DFT results

When CrOF3 in P41 is calculated with r²SCAN+U, the volume is 11.8 Å³/atom.

When Sn₄Zr₃Sb₂ in C2 is calculated with DFT-r2SCAN, the volume is 22.8 Å³/atom.

When Mg2GaCr3S8 in R-3m is calculated with DFT-r2SCAN, the volume is 19.0 Å³/atom.

We ran DFT-r2SCAN on Zr₄₈Si₁₅Bi in P1 and found that its volume is 20.9 Å³/atom.

We ran optB86b-vdW on Ti3Te2 in I4/mmm and found that its volume is 21.6 Å³/atom.

When Cs₂RuO₄ (caesium ruthenate) in Pnma is calculated with r²SCAN+rVV10, the volume is 21.8 Å³/atom.

We ran DFT-r2SCAN on TiCdLi₂O₄ in I4̄2m and found that its volume is 11.8 Å³/atom.

When Pt₅BaGe₁₂ in C2/m is calculated with DFT-r2SCAN, the volume is 19.1 Å³/atom.

We ran DFT-r2SCAN on MnZnF₆ in R3̄ and found that its volume is 11.7 Å³/atom.

We ran DFT-r2SCAN on ordered Y₂Hf₁.₈₇₅Ti₀.₁₂₅O₇ in R3̄m and found that its volume is 12.9 Å³/atom.

We ran r²SCAN+rVV10 on Cu₂SrSb₂ in P4/nmm and found that its volume is 22.1 Å³/atom.

When GaCu₂BSe₄ in I4̄ is calculated with DFT-HSE06, the volume is 19.5 Å³/atom.

When CaNiVO9P2 (Pnma) is measured, the volume is 11.89 Å³/atom (diffraction). When CaNiVO₉P₂ in Pnma is calculated with r²SCAN+U, the volume is 11.8 Å³/atom.

We ran DFT-r2SCAN on Cu₂TiP in I4₁/amd and found that its volume is 12.7 Å³/atom.

Experimentally, AgNbO3 (Pbcm) has a volume of 12.15 Å³/atom (292 K, diffraction). When AgNbO₃ (silver niobium oxide) in Cmcm is calculated with DFT-HSE06, the volume is 12.1 Å³/atom.

When AlFeTb in Amm2 is calculated with DFT-r2SCAN, the volume is 18.6 Å³/atom.